{"formula": "Ge7Se6Br2", "sg": "R3m", "xc": "r2SCAN+rVV10", "theoretical smallest direct band-gap energy Eg,dir [eV]": 1.22}
{"formula": "rhombohedral CsPbF3", "xc": "HSE06", "theoretical smallest direct band-gap energy Eg,dir [eV]": 4.83}
{"formula": "K3Au3BiSb", "sg": "R3m", "xc": "r2SCAN+rVV10", "theoretical smallest direct band-gap energy Eg,dir [eV]": 1.06}
{"formula": "BiAlCl6", "sg": "P2_1/c", "xc": "HSE06", "theoretical smallest direct band-gap energy Eg,dir [eV]": 5.04}
{"formula": "cubic K2SiF6", "sg": "Fm-3m", "xc": "HSE06", "theoretical smallest direct band-gap energy Eg,dir [eV]": 9.93, "experiment": "optical gap = 9.6 eV (powder, 7.3 K, exciton peak in synchrotron VUV luminescence excitation spectrum)"}
{"formula": "MgGa3N3", "sg": "P3m1", "xc": "HSE06", "theoretical smallest direct band-gap energy Eg,dir [eV]": 2.74, "density ρ [g/cm³]": 5.64}
{"formula": "Ca2ZnN2", "sg": "I4/mmm", "xc": "r2SCAN", "theoretical smallest direct band-gap energy Eg,dir [eV]": 1.37, "experiment": "smallest direct gap = 1.9 eV (crystalline Ca2ZnN2, powder)"}
{"formula": "RbScCl4", "sg": "Cmcm", "xc": "HSE06", "theoretical smallest direct band-gap energy Eg,dir [eV]": 4.62}
{"formula": "LaAlGeSe4", "sg": "Ama2", "xc": "HSE06", "theoretical smallest direct band-gap energy Eg,dir [eV]": 2.25}
{"formula": "Si3H", "sg": "P-3m1", "xc": "HSE06", "theoretical smallest direct band-gap energy Eg,dir [eV]": 2.08}
{"formula": "BiMgI2", "sg": "R-3m", "xc": "r2SCAN+rVV10", "theoretical smallest direct band-gap energy Eg,dir [eV]": 0.93}
{"formula": "Sn3O4", "sg": "C2/m", "xc": "HSE06", "theoretical smallest direct band-gap energy Eg,dir [eV]": 2.54}